Compound & Space group & Method & Remark & Highest Γ-point phonon frequency [cm-1] & experiment \\
\hline
brucite (MgO$_{2}$H$_{2}$) & - & HSEsol & without LO-TO splitting & 3864 & highest zone-centre phonon = 3697 cm⁻¹ (brucite, powder, FTIR) \\
cubic TlI & - & optB88-vdW & without LO-TO splitting & 33 & zone-centre TO phonon = 52 cm⁻¹ (CsCl type) \\
TlCl & Pm-3m & revPBE & negative for an imaginary frequency, so the structure is unstable in this method; without LO-TO splitting & -37 & zone-centre TO phonon = 63.7 cm⁻¹ (CsCl type) \\
chalcopyrite GaCuS$_{2}$ & - & r2SCAN+rVV10 & without LO-TO splitting & 367 & highest zone-centre phonon = 372 cm⁻¹ (chalcopyrite, Raman spectroscopy) \\
wurtzite BeO & - & PBEsol, harmonic, on the crystal relaxed again in that & without LO-TO splitting & 871 & highest zone-centre phonon = 1097 cm⁻¹ (bromellite, Raman) \\
monoclinic perovskite MnBiO$_{3}$ & C2/c, no. 15 & r2SCAN+U & without LO-TO splitting & 588 & highest zone-centre phonon = 628 cm⁻¹ (monoclinic distorted perovskite, single crystal, 10 K, infrared reflectivity) \\
orthorhombic K$_{3}$SbS$_{4}$ & - & AM05 & without LO-TO splitting & 372 & highest zone-centre phonon = 390 cm⁻¹ (powder, Raman) \\
fluorite-type SrCl$_{2}$ & Fm-3m, no. 225 & r2SCAN+D4 & without LO-TO splitting & 187 & - \\
Ca(OH)2 & P-3m1 & BLYP & without LO-TO splitting & 3694 & highest zone-centre phonon = 3645 cm⁻¹ (brucite type, powder, infrared spectroscopy) \\
cubic CaF$_{2}$ & - & MS2 & without LO-TO splitting & 322 & highest zone-centre phonon = 323 cm⁻¹ (fluorite, single crystal, 300 K, Raman spectroscopy) \\
TaKO$_{3}$ & Pm-3m, no. 221 & HSEsol & without LO-TO splitting & 546 & highest zone-centre phonon = 546 cm⁻¹ (single crystal, 300 K, hyper-Raman scattering) \\
VNdO$_{4}$ & I4$_{1}$/amd, no. 141 & rVV10 & without LO-TO splitting & 859 & highest zone-centre phonon = 871 cm⁻¹ (zircon, single crystal, 298 K, A1g, highest Raman-active mode) \\
wurtzite GaN & - & HSE06+D3 & without LO-TO splitting & 727 & highest zone-centre phonon = 692 cm⁻¹ (300 K, inelastic x-ray scattering) \\
rhombohedral Sb2Te3 & R-3m & LAK & without LO-TO splitting & 163 & highest zone-centre phonon = 165 cm⁻¹ (rhombohedral, Raman spectroscopy) \\
zircon-type ErPO$_{4}$ & - & DFT (r2SCAN) & without LO-TO splitting & 1065 & highest zone-centre phonon = 1060 cm⁻¹ (single crystal, 295 K, polarised Raman scattering) \\
cubic perovskite CoRbF$_{3}$ & - & DFT-PBE & without LO-TO splitting & 326 & highest zone-centre phonon = 372.6 cm⁻¹ (infrared reflectivity fit) \\
NaCl-type NaBr & - & RPBE & without LO-TO splitting & 104 & NaBr (Fm-3m): highest zone-centre phonon = 135 cm⁻¹ (film, far-infrared transmission) \\
scheelite WSrO$_{4}$ & - & rev-vdW-DF2 & without LO-TO splitting & 908 & highest zone-centre phonon = 921 cm⁻¹ (room-temperature Raman scattering) \\
Ta4AlC3 & P63/mmc & DFT (LDA) & without LO-TO splitting & 738 & highest zone-centre phonon = 685 cm⁻¹ (α, highest Raman-active mode, E1g, Raman spectroscopy) \\
TiS$_{3}$ & P2$_{1}$/m, no. 11 & DFT-PBE & without LO-TO splitting & 546 & highest zone-centre phonon = 556 cm⁻¹ (monoclinic, 300 K, Raman spectroscopy) \\
Mg$_{2}$Si & Fm-3m, no. 225 & MS2 & without LO-TO splitting & 284 & highest zone-centre phonon = 266.9 cm⁻¹ (300 K, infrared-active TO mode) \\
Ti3GeC2 & P63/mmc & r2SCAN-L & without LO-TO splitting & 664 & highest zone-centre phonon = 664 cm⁻¹ (highest Raman-active mode, A1g, Raman spectroscopy) \\
ε-FeSi & P213 & r2SCAN-L & without LO-TO splitting & 475 & highest zone-centre phonon = 454 cm⁻¹ (cubic B20, single crystal, 4 K, far-infrared reflectivity) \\
SnCs$_{2}$I$_{6}$ & Fm-3m, no. 225 & DFT (r2SCAN) & without LO-TO splitting & 158 & - \\
2H-WSe$_{2}$ & - & revTPSS & without LO-TO splitting & 309 & highest zone-centre phonon = 310 cm⁻¹ (resonant Raman scattering) \\
chalcopyrite InCuS$_{2}$ & - & optB88-vdW & without LO-TO splitting & 304 & highest zone-centre phonon = 328 cm⁻¹ (infrared spectroscopy) \\
zinc-blende GaSb & F-43m & DFT (LDA) & without LO-TO splitting & 225 & highest zone-centre phonon = 225.6 cm⁻¹ (zinc blende, Raman scattering) \\
orthorhombic PdSe$_{2}$ & Pbca, no. 61 & AM05 & without LO-TO splitting & 262 & highest zone-centre phonon = 271.5 cm⁻¹ (orthorhombic puckered pentagonal layered, 300 K, Raman) \\
AuAgTe$_{4}$ & P2/c, no. 13 & r2SCAN+D3 & without LO-TO splitting & 173 & highest zone-centre phonon = 158 cm⁻¹ (300 K, polarized Raman) \\
Al$_{2}$ZnO$_{4}$ spinel & - & vdW-DF-cx & without LO-TO splitting & 754 & highest zone-centre phonon = 758 cm⁻¹ (single crystal, Raman) \\
tetragonal MoSrO$_{4}$ & - & LAK & without LO-TO splitting & 892 & highest zone-centre phonon = 888 cm⁻¹ (spontaneous Raman) \\
CaWO4 & I41/a & DFT-PBEsol & without LO-TO splitting & 906 & highest zone-centre phonon = 912 cm⁻¹ (scheelite, quoted from earlier observation) \\